First-principles data

HSE06 gives SrO2 [I4/mmm] an electronic permittivity of 2.99, a refractive index of 1.73, a birefringence of 0.093, a reflectance below the gap of 0.071 and an electronic polarisability of 3.97 Å³ per formula unit. HSE06 predicts that CsVMo2O8 [P-3m1] has an electronic permittivity of 3.20, a refractive index of 1.79, a birefringence of 0.121, a reflectance below the gap of 0.080 and an electronic polarisability of 23.0 Å³ per formula unit. HSE06 gives cubic perovskite CsHgF3 an electronic permittivity of 2.70, a refractive index of 1.64, a birefringence of 0.000, a reflectance below the gap of 0.059 and an electronic polarisability of 8.34 Å³ per formula unit. r2SCAN gives La(CO3)F [P-62m] an electronic permittivity of 3.11, an ionic permittivity of 9.85, a refractive index of 1.76, a birefringence of 0.123, a reflectance below the gap of 0.076 and an electronic polarisability of 7.36 Å³ per formula unit. r2SCAN predicts that La2ZrS5 [Pnma] has an electronic permittivity of 8.19, an ionic permittivity of 12.9, a refractive index of 2.86, a birefringence of 0.109, a reflectance below the gap of 0.232 and an electronic polarisability of 29.9 Å³ per formula unit. r2SCAN predicts that O-form phosphorus(V) oxide has an electronic permittivity of 2.43, an ionic permittivity of 2.29, a refractive index of 1.56, a birefringence of 0.045, a reflectance below the gap of 0.048 and an electronic polarisability of 6.84 Å³ per formula unit. Experimentally, P2O5 (Fdd2) has a refractive index of 1.578 (O-form, orthorhombic, at 589 nm, middle principal value) and a size of the birefringence of 0.044 (orthorhombic (metastable)). HSE06 predicts that Ba2LaTaO6 [R-3] has an electronic permittivity of 4.07, a refractive index of 2.02, a birefringence of 0.022, a reflectance below the gap of 0.114 and an electronic polarisability of 19.6 Å³ per formula unit. HSE06 gives Ag2ReCl6 [R-3] an electronic permittivity of 4.14, a refractive index of 2.03, a birefringence of 0.050, a reflectance below the gap of 0.116 and an electronic polarisability of 24.7 Å³ per formula unit. r2SCAN and r2SCAN+rVV10 predicts that C7H14O2Cl2 [P1] has an electronic permittivity of 2.47, an ionic permittivity of 0.48, a refractive index of 1.57, a birefringence of 0.062, a reflectance below the gap of 0.050 and an electronic polarisability of 18.3 Å³ per formula unit. r2SCAN gives half-Heusler ScNiSb [F-43m] an electronic permittivity of 16.6, an ionic permittivity of 4.09, a refractive index of 4.07, a birefringence of 0.000, a reflectance below the gap of 0.367 and an electronic polarisability of 11.2 Å³ per formula unit. r2SCAN and r2SCAN+rVV10 gives BaSe2S [P-421m] an electronic permittivity of 6.42, an ionic permittivity of 5.84, a refractive index of 2.53, a birefringence of 0.183, a reflectance below the gap of 0.188 and an electronic polarisability of 16.8 Å³ per formula unit. r2SCAN predicts that Na2PtS2 [Cmc21] has an electronic permittivity of 5.69, an ionic permittivity of 4.84, a refractive index of 2.38, a birefringence of 0.812, a reflectance below the gap of 0.167 and an electronic polarisability of 14.6 Å³ per formula unit. HSE06 predicts that MgHgS2 [R3m] has an electronic permittivity of 5.37, a refractive index of 2.32, a birefringence of 0.071, a reflectance below the gap of 0.158 and an electronic polarisability of 13.8 Å³ per formula unit. r2SCAN and r2SCAN+rVV10 predicts that Bi2Se2S [R3m] has an electronic permittivity of 14.2, an ionic permittivity of 43.6, a refractive index of 3.77, a birefringence of 0.922, a reflectance below the gap of 0.337 and an electronic polarisability of 27.3 Å³ per formula unit. r2SCAN and r2SCAN+rVV10 predicts that BTe [R-3m] has an electronic permittivity of 8.83, an ionic permittivity of 0.11, a refractive index of 2.97, a birefringence of 0.865, a reflectance below the gap of 0.246 and an electronic polarisability of 7.16 Å³ per formula unit. r2SCAN and r2SCAN+rVV10 gives MgZnSe2 [P3m1] an electronic permittivity of 5.24, an ionic permittivity of 2.82, a refractive index of 2.29, a birefringence of 0.025, a reflectance below the gap of 0.154 and an electronic polarisability of 13.6 Å³ per formula unit. r2SCAN and HSE06 predicts that double perovskite Ca2InOsO6 has an electronic permittivity of 4.63, an ionic permittivity of 12.8, a refractive index of 2.15, a birefringence of 0.043, a reflectance below the gap of 0.133 and an electronic polarisability of 16.0 Å³ per formula unit. r2SCAN+rVV10 and HSE06 gives Co(CH4N2S)2(SCN)2 [P-1] an electronic permittivity of 3.53, an ionic permittivity of 2.51, a refractive index of 1.88, a birefringence of 0.384, a reflectance below the gap of 0.093 and an electronic polarisability of 29.5 Å³ per formula unit. r2SCAN and r2SCAN+rVV10 gives cubic potassium hexachlorotellurate(IV) (remark: has imaginary modes) an electronic permittivity of 3.33, a refractive index of 1.82, a birefringence of 0.000, a reflectance below the gap of 0.085, an electronic polarisability of 26.4 Å³ per formula unit and a highest polar longitudinal frequency of 311 cm-1. HSE06 gives TeOF2 [P21] an electronic permittivity of 2.99, a refractive index of 1.73, a birefringence of 0.053, a reflectance below the gap of 0.071 and an electronic polarisability of 5.84 Å³ per formula unit. r2SCAN and HSE06 gives CuAs2O6 [C2/m] an electronic permittivity of 3.92, an ionic permittivity of 6.46, a refractive index of 1.98, a birefringence of 0.168, a reflectance below the gap of 0.108 and an electronic polarisability of 10.5 Å³ per formula unit. HSE06 gives AsOF3 (arsenic oxide trifluoride) [P1] an electronic permittivity of 2.25, a refractive index of 1.50, a birefringence of 0.129, a reflectance below the gap of 0.040 and an electronic polarisability of 4.46 Å³ per formula unit. HSE06 gives yellow-phase rubidium tin triiodide an electronic permittivity of 4.85, a refractive index of 2.20, a birefringence of 0.186, a reflectance below the gap of 0.141 and an electronic polarisability of 27.7 Å³ per formula unit. HSE06 gives Y2MoO3(SeO3)3 [P-1] an electronic permittivity of 3.81, a refractive index of 1.95, a birefringence of 0.151, a reflectance below the gap of 0.104 and an electronic polarisability of 27.4 Å³ per formula unit. HSE06 predicts that Y2SiO5 (yttrium monosilicate) [Pnma] has an electronic permittivity of 3.39, a refractive index of 1.84, a birefringence of 0.030, a reflectance below the gap of 0.088 and an electronic polarisability of 10.5 Å³ per formula unit. In experiments on Y2SiO5 (C2/c), the electronic permittivity is 3.16 (greatest principal value, infrared generalized ellipsometry). In experiments on Y2SiO5 (phase not stated), the refractive index is 1.8 (single crystal, at 420 nm). HSE06 gives Li16Ta2ON8 [R-3] an electronic permittivity of 4.20, a refractive index of 2.05, a birefringence of 0.015, a reflectance below the gap of 0.118 and an electronic polarisability of 31.7 Å³ per formula unit. r2SCAN predicts that Li2Ta4O11 [R-3c] has an electronic permittivity of 4.69, an ionic permittivity of 44.3, a refractive index of 2.17, a birefringence of 0.055, a reflectance below the gap of 0.136 and an electronic polarisability of 26.9 Å³ per formula unit. r2SCAN and r2SCAN+rVV10 gives UO2F2 (uranyl difluoride) [R-3m] an electronic permittivity of 2.76, an ionic permittivity of 3.97, a refractive index of 1.66, a birefringence of 0.059, a reflectance below the gap of 0.062 and an electronic polarisability of 6.76 Å³ per formula unit. r2SCAN gives La6Ti2O5S8 [P21/m] (remark: has imaginary modes) an electronic permittivity of 6.63, a refractive index of 2.58, a birefringence of 0.042, a reflectance below the gap of 0.194, an electronic polarisability of 65.3 Å³ per formula unit and a highest polar longitudinal frequency of 720 cm-1. HSE06 gives Cd4Te2SeS [I-42m] an electronic permittivity of 6.42, a refractive index of 2.53, a birefringence of 0.005, a reflectance below the gap of 0.188 and an electronic polarisability of 37.4 Å³ per formula unit. HSE06 predicts that ZnCl2 (zinc dichloride) [Pna21] has an electronic permittivity of 2.90, a refractive index of 1.70, a birefringence of 0.019, a reflectance below the gap of 0.067 and an electronic polarisability of 6.70 Å³ per formula unit. Experimentally, ZnCl2 (uniaxial) has a refractive index of 1.687 (at 589 nm, single value). HSE06 gives GaGeSe [R-3m] an electronic permittivity of 8.37, a refractive index of 2.89, a birefringence of 0.347, a reflectance below the gap of 0.236 and an electronic polarisability of 12.3 Å³ per formula unit.